Computed values

At the rigid-ion Morse (force field) level, Ca2TiSiO6 (P4/mmm) (-0.5% [110] uniaxial strain) shows a cell volume per atom of 11 Å³/atom. As measured, unstrained Ca2TiSiO6 (Fm-3m) has a volume of 10.17 Å³/atom (diffraction).